DFT results

Q: What does LAK give for K2Si4O9 (space group P63/m)?
A: The enthalpy of formation is -2.84 eV per atom.
Experimentally, K2Si4O9 (phase not stated) has a formation enthalpy of -4315.8 kJ/mol (298 K).

Task: estimate the rev-vdW-DF2 result for RbTiO(PO4) (space group Pna21).
Answer: enthalpy of formation -2.74 eV per atom

Task: estimate the vdW-DF2 result for cubic magnesium stannide.
Answer: enthalpy of formation -0.20 eV per atom
In experiments on it, the formation enthalpy is -76.57 kJ/mol (antifluorite, 300 K).

Q: What does GGA-PBE give for K3Nb2AsSe11 (space group Cc)?
A: The enthalpy of formation is -0.74 eV per atom.

Q: What does vdW-DF3-opt2 give for CuSiO3·H2O dioptase?
A: The enthalpy of formation is -1.62 eV per atom.
In experiments on CuSiO3·H2O (R-3), the formation enthalpy is -324.8 kcal/mol for CuSiO3(H2O) (dioptase).

Task: estimate the AM05 result for Pt2Al3 (space group P-3m1).
Answer: enthalpy of formation -0.96 eV per atom
Experiment gives it a formation enthalpy of -475 kJ/mol (quoted from the de Boer and Pretorius compilations).

Task: estimate the BEEF-vdW result for FeGe2 (iron digermanide) (space group I4/mcm).
Answer: enthalpy of formation 0.00 eV per atom

Task: estimate the GGA-PBEsol result for LuPd3 (space group Pm-3m).
Answer: enthalpy of formation -0.89 eV per atom

Q: What does HSEsol give for LiH (space group Fm-3m)?
A: The enthalpy of formation is -0.48 eV per atom.
Experimentally, it has a formation enthalpy of -90.54 kJ/mol (powder, 298.15 K, National Bureau of Standards evaluation of thermochemical measurements).

Q: What does OFR2 give for D022 VNi3 (space group I4/mmm)?
A: The enthalpy of formation is -0.26 eV per atom.

Q: What does RPA give for B2 RhAl (space group Pm-3m) (on the r2SCAN structure)?
A: The enthalpy of formation is -1.10 eV per atom.
Experiment gives it a formation enthalpy of -212.7 kJ/mol (powder, direct synthesis calorimetry).

Task: estimate the RPA result for Ni2Si (space group Pnma) (on the r2SCAN structure).
Answer: enthalpy of formation -0.44 eV per atom
In experiments on it, the formation enthalpy is -33.6 kcal/mol (298 K).